DFT results

[r2SCAN+rVV10] LaCoBe2 (R-3m): formation enthalpy = 0.02 eV atom⁻¹
[r²SCAN] tetragonal Nb4CuSn2B (I4/mcm): formation enthalpy = -0.31 eV atom⁻¹
[r2SCAN+rVV10] hexagonal K2Na2BaSb2 (P-6m2): formation enthalpy = -0.76 eV atom⁻¹
[HSE06+D3] trigonal In4Se5 (P3m1): formation enthalpy = -0.55 eV atom⁻¹
[r2SCAN+rVV10] orthorhombic Sr(IO3)2 (Fdd2): formation enthalpy = -1.17 eV atom⁻¹ [measured: Sr(IO3)2 (P-1): formation enthalpy = -1019 kJ/mol, or -1.173 eV/atom (298 K)]
[r2SCAN+rVV10] rhombohedral RaTl2Bi2Se2 (R-3m): formation enthalpy = -0.80 eV atom⁻¹
[r²SCAN] trigonal PbZn19Sn2S19 (P3m1): formation enthalpy = -0.88 eV atom⁻¹
[PBE] cubic CaY3Si (Pm-3m): formation enthalpy = -0.12 eV atom⁻¹
[r²SCAN] tetragonal RaPdH3 (I4/mcm): formation enthalpy = -0.49 eV atom⁻¹
[r²SCAN] orthorhombic Y3P (Pnma): formation enthalpy = -0.87 eV atom⁻¹
[r2SCAN+rVV10] tetragonal BaZnSb8 (P4/nmm): formation enthalpy = -0.24 eV atom⁻¹
[r²SCAN] cubic PaH2 (Fm-3m), spin-unpolarized: formation enthalpy = -0.22 eV atom⁻¹
[r2SCAN+rVV10] monoclinic Sb2SiO5 (C2/c): formation enthalpy = -2.03 eV atom⁻¹
[r2SCAN+rVV10] orthorhombic BaIn2Br4 (Pmn21): formation enthalpy = -1.47 eV atom⁻¹
[PBE] TbTe (Fm-3m): formation enthalpy = -1.31 eV atom⁻¹ [measured: formation enthalpy = -340 kJ/mol (powder, 298 K, EMF of concentration cells)]
[PBEsol] tetragonal NaPd2Si2 (I4/mmm): formation enthalpy = -0.51 eV atom⁻¹
[r2SCAN+rVV10] SnNbCl7 (Cm): formation enthalpy = -1.42 eV atom⁻¹
[r²SCAN] cubic RhAsSe (P213): formation enthalpy = -0.66 eV atom⁻¹
[r2SCAN+rVV10] Ac4SbTe7 (P-4m2): formation enthalpy = -1.64 eV atom⁻¹
[PBE] orthorhombic Y3Os2Ge3 (Cmcm): formation enthalpy = -0.65 eV atom⁻¹
[rev-vdW-DF2] K2NaZn3P3 (P-62m): formation enthalpy = -0.46 eV atom⁻¹
[r²SCAN] rhombohedral Na2BiSbO6 (R3): formation enthalpy = -1.53 eV atom⁻¹
[r²SCAN] E-type Tb2Si2O7 (Pnma): formation enthalpy = -3.51 eV atom⁻¹
[r²SCAN] L21 Pd2MnIn: formation enthalpy = -0.56 eV atom⁻¹